First-principles data

r2SCAN+rVV10 run on Tl₂Ag₃InTe₄ in P2₁/m, no. 11 finished: net magnetic moment = 0.00 μB/atom
r2SCAN meta-GGA run on Ba₂MgPoO₆ in Fm3̄m, no. 225 finished: net magnetic moment = 0.00 μB/atom
r2SCAN meta-GGA run on KRuBr₆ in F4̄3m, no. 216 finished: net magnetic moment = 0.00 μB/atom
DFT (PBE) run on CsTe in Pnma, no. 62 finished: net magnetic moment = 0.00 μB/atom
r2SCAN meta-GGA run on Ta₂V₃Ga in P6₃/mmc, no. 194 finished: net magnetic moment = 0.00 μB/atom
HSE06 hybrid DFT run on Mg₂ZnN₂ in P4₂/nmc, no. 137 finished: net magnetic moment = 0.00 μB/atom
PBE0 run on SrLa₆Zr₆F₄₄ in R3, no. 146 finished: net magnetic moment = 0.00 μB/atom
r2SCAN+U run on Cs₂MnO₄ in P1̄, no. 2 (remark: the magnetic order is undecided) finished: net magnetic moment = 0.14 μB/atom
r2SCAN+U run on MgMn₁₉O₂₀ in I4̄, no. 82 finished: net magnetic moment = 0.12 μB/atom
r2SCAN meta-GGA run on Cs₂CuAlF₆ in P4/mmm, no. 123 finished: net magnetic moment = 0.00 μB/atom
r2SCAN meta-GGA run on Li₂MgGe in P4/mmm, no. 123 finished: net magnetic moment = 0.00 μB/atom
DFT (PBE) run on L10 FePd in P4/mmm, no. 123 finished: net magnetic moment = 1.65 μB/atom; vs experiment: Fe0.5Pd0.5 (alloy, Fm-3m): saturation moment per atom 1.604 μB
r2SCAN+rVV10 run on NiMn₂GeO₆ in R3̄, no. 148 finished: net magnetic moment = 0.00 μB/atom
r2SCAN meta-GGA run on LiZn₂InSe₄ in I4̄2m, no. 121 finished: net magnetic moment = 0.00 μB/atom
r2SCAN meta-GGA run on Ba₂MgMoO₆ in R3̄m, no. 166 finished: net magnetic moment = 0.00 μB/atom
r2SCAN meta-GGA run on Hf₁₁Ge₅O₃₂ in P4̄, no. 81 finished: net magnetic moment = 0.00 μB/atom